- LiAlAs2O7 (C2): PBE0@PBE computed minimum direct band gap 5.814 eV
- C3 Si2 Ti1 (P3m1, #156): SCAN computed minimum direct band gap 0.878 eV
- CuAu-ordered Ga2AsP: PBE0@PBE computed minimum direct band gap 2.607 eV [expt.: GaP0.5As0.5 (alloy, F-43m): smallest direct gap = 2.04 eV (polycrystal, 1e+17 carriers per cm³, 300 K, electroreflectance)]
- hexagonal WO3 (P6/mmm, #191), (10-10) plane strained biaxially by -1%: DFT (PBEsol) computed minimum direct band gap 1.344 eV [expt.: unstrained WO3 (P21/c): smallest direct gap = 3.5 eV (direct optical gap, photoelectrochemical)]
- sulvanite-type Cu3VSe4: WC computed minimum direct band gap 1.235 eV
- O2 Ti1 (Fd-3m, #227): PBEsol+U computed minimum direct band gap 3.625 eV [expt.: O2 Ti1 (anatase, I41/amd): smallest direct gap = 3.98 eV (experiment quoted from earlier work)]
- SnGe3Cl8 (P-6m2): HSE06@PBE computed minimum direct band gap 3.009 eV
- Ga2 S1 Se1 Te2 Tl2, 2D form: HSE06+D3(BJ) computed minimum direct band gap 1.770 eV
- epsilon-GaSe, +2.4% strain applied along the [11-20] axis: HSE06@PBE computed minimum direct band gap 1.276 eV [expt.: unstrained GaSe (ε, P-6m2): smallest direct gap = 2.03 eV (single crystal, optical absorption)]
- W3MoS3Se5 (P3m1): LDA (VWN) computed minimum direct band gap 1.299 eV
- Cd4 Se5 Zn1 (I-4m2, #119), +1.6% strain applied along the [001] axis: mBJ computed minimum direct band gap 1.959 eV
- Ba1 O6 Pb1 Zr2 (Pmm2, #25), (001) plane strained biaxially by +1%: r2SCAN meta-GGA computed minimum direct band gap 3.965 eV
- Mg2 O3 Zn1 (C2/m, #12), (001) plane strained biaxially by -1.5%: DFT (PBEsol) computed minimum direct band gap 3.193 eV
- wurtzite AlSb: HSE06@PBE computed minimum direct band gap 1.580 eV [expt.: AlSb (zincblende, F-43m): smallest direct gap = 2.4 eV]
- ideal beta-cristobalite GeO2, cell parameters taken from TiO2: HSE06 hybrid DFT computed minimum direct band gap 2.596 eV [expt.: unstrained GeO2 (rutile, P42/mnm): band gap = 4.68 eV]
- β-Mg2P2O7, (001) plane strained biaxially by +0.8%: PBE+D3(BJ) computed minimum direct band gap 5.657 eV
- zircon-type ScPO4 (I4_1/amd, #141): DFT-LDA computed minimum direct band gap 4.874 eV
- In2AlN3 (Cmc21), +2.25% biaxial strain in the (100) plane: PBE+D4 computed minimum direct band gap 0.400 eV
- Al1 Bi1 La2 O6 (P-6m2, #187): HSE06@PBE computed minimum direct band gap 3.772 eV
- O4 Si1 Ti1 (P2, #3), -1.6% strain applied along the [010] axis: r2SCAN meta-GGA computed minimum direct band gap 4.536 eV
- Pb2 S1 Se1 (R-3m, #166): HSEsol computed minimum direct band gap 0.805 eV [expt.: PbS0.5Se0.5 (alloy, Fm-3m): band gap = 0.33 eV (300 K)]
- Ca1 Hf2 O6 Sr1 (P4mm, #99): r2SCAN+rVV10 computed minimum direct band gap 4.612 eV
- O5 Ta2 (Cmmm, #65), +1.5% strain applied along the [100] axis: HSE06@PBE computed minimum direct band gap 4.464 eV [expt.: unstrained O5 Ta2 (Amm2): band gap = 4.0 eV (powder, diffuse reflectance)]
- Ga1 Sb1: DFT-LDA (remark: doubtful: the gap is so narrow that the bands may be crossed or inverted) computed minimum direct band gap 0.038 eV [expt.: band gap = 0.68 eV (sphalerite, 298 K)]
- Si2GeSn (P-4m2), +1% biaxial strain in the (001) plane: MS2 computed minimum direct band gap 0.679 eV
- In1 P1, (001) plane strained biaxially by +2.4%: DFT (PBEsol) computed minimum direct band gap 0.306 eV [expt.: unstrained In1 P1 (sphalerite, F-43m): band gap = 1.35 eV (at Γ)]
- LiBiF6 (R-3): PBE+D3 computed minimum direct band gap 2.874 eV
- O6 Sr2 Ti1 Zr1 (P4/mmm, #123): HSE06 hybrid DFT computed minimum direct band gap 3.917 eV
- cubic CaTiO3 (Pm-3m): HSE06 hybrid DFT computed minimum direct band gap 3.890 eV [expt.: CaTiO3 (orthorhombic perovskite, Pnma): smallest direct gap = 3.5 eV (Gamma-Gamma, approximate)]
- Al2 As1 Sb1 (P3m1, #156): WC computed minimum direct band gap 0.315 eV
- luzonite Ga3AlAs4 (P-43m), +2.4% biaxial strain in the (001) plane: GW (G₀W₀@PBE) computed minimum direct band gap 1.166 eV [expt.: Ga0.75Al0.25As (alloy, F-43m): band gap = 1.81 eV (film, 300 K, direct, reflectivity)]
- Cu2PbO2 (C2/c), +6.75% shear strain between [100] and [010]: PW91 computed minimum direct band gap 0.818 eV [expt.: unstrained Cu2PbO2 (C2/c): band gap = 1.7 eV (powder, optical measurement)]